When Rb2IBr [P4/mmm] (on the lattice of Cs2IBr) is calculated with HSE06, the computed band gap is 4.02 eV.

We ran optB88-vdW on Mn3Ir [P63/mmc] (-1.5% uniaxial strain along [1-100]) and found that its electronic density of states near the Fermi level (within about 0.2 eV) is 1.096 states/eV per atom.

In the lab, LiBiF6 (R-3) shows a volume of 13.55 Å³/atom (diffraction). We ran r2SCAN on LiBiF<sub>6</sub> [R-3, No. 148] and found that its V/N is 13.3 Å³ per atom.

When La2BiAl3O9 [P-3m1, trigonal] is calculated with WC (remark: doubtful), the direction-averaged hole mass m<sub>h</sub> (harmonic mean) is 1.317 m_e.

We ran PBEsol on ordered Al<sub>2.5</sub>In<sub>1.5</sub>PNSb<sub>2</sub> [Cm, No. 8] and found that its electronic density of states near the Fermi level (within about 0.4 eV) is 0.260 states/eV per atom.

When Ca<sub>2</sub>TiPtO<sub>6</sub> [C2/m, No. 12] (biaxially strained by -1% in the (010) plane) is calculated with PBEsol, the direction-averaged hole mass m<sub>h</sub> (harmonic mean) is 2.707 m_e, the strain energy per atom is 3.093 meV/atom and the average in-plane stress (tensile positive) is -4.121 GPa.

We ran PBE on ordered Li<sub>2</sub>FeSi<sub>0.5</sub>Ge<sub>0.5</sub> [P-3m1, No. 164] and found that its V/N is 14.6 Å³ per atom.

We ran PBEsol on a sheet of MoReS2Te2 (-2.4% uniaxial strain along a shortest lattice vector) and found that its lattice parameter a is 3.163 Å, its unit-cell parameter b is 5.764 Å, its mean NN distance is 2.482 Å, its thickness d from the bottommost to the topmost atom is 3.656 Å, its d<sub>min</sub>(Mo–first shell) is 2.384 Å and its longest Mo–X distance (X = first-shell neighbor) is 2.482 Å.